monoclinic Hg6SeTe5 (No. 8) by PBEsol -> ΔH_f -0.15 eV atom⁻¹
tetragonal Na2CaZnF6 (No. 123) by PBEsol -> ΔH_f -2.84 eV atom⁻¹
trigonal NaLi3Mn2F12 (No. 147) by PBE+U -> ΔH_f -2.88 eV atom⁻¹
tetragonal MgGeO2 (No. 129) by SevenNet-l3i5 (machine-learned potential) (remark: doubtful: it includes the strain energy of another functional's geometry) -> ΔH_f -1.59 eV atom⁻¹
orthorhombic ZrC2O6 (No. 21) by PW91 (remark: doubtful: it includes the strain energy of another functional's geometry) -> ΔH_f -1.64 eV atom⁻¹
hexagonal Lu3Sc5Te (No. 189) by revPBE (remark: doubtful: it includes the strain energy of another functional's geometry) -> ΔH_f -0.27 eV atom⁻¹
fluorite-type MgF2 (No. 225) by PET-MAD-S 1.6 (machine-learned potential) -> ΔH_f -3.70 eV atom⁻¹; vs measured: MgF2 (P42/mnm): formation enthalpy = -1124 kJ/mol (298 K, experimental value from the JANAF tables)
monoclinic Pt3S2Se4 (No. 12), ordered C2/m structure with 39% unlike-atom pairs by PBE+D3(BJ) -> ΔH_f -0.40 eV atom⁻¹
Pb3Si (P-4m2) by LDA -> ΔH_f 0.38 eV atom⁻¹
orthorhombic Hf4CN3 (No. 65) by r2SCAN (remark: doubtful) -> ΔH_f -1.84 eV atom⁻¹
rhombohedral TiBiFe2O6 (No. 146) by revPBE (remark: doubtful: it includes the strain energy of another functional's geometry) -> ΔH_f -1.48 eV atom⁻¹
YAlS3 (Imma) by WC (remark: doubtful: it includes the strain energy of another functional's geometry) -> ΔH_f -1.59 eV atom⁻¹
PbGePAs (R3m) by LDA -> ΔH_f 0.16 eV atom⁻¹
orthorhombic ordered TiSi0.5Ge0.5 (No. 71) by r2SCAN+rVV10 (remark: doubtful: it includes the strain energy of another functional's geometry) -> ΔH_f -0.51 eV atom⁻¹
tetragonal GeAl2HfO6 (No. 123) by MACE-MPA-0 (machine-learned potential) -> ΔH_f -2.50 eV atom⁻¹
hexagonal ordered Cd0.5Zn0.5Te (No. 186) by MACE-MPA-0+D3(BJ) (machine-learned potential) -> ΔH_f -0.35 eV atom⁻¹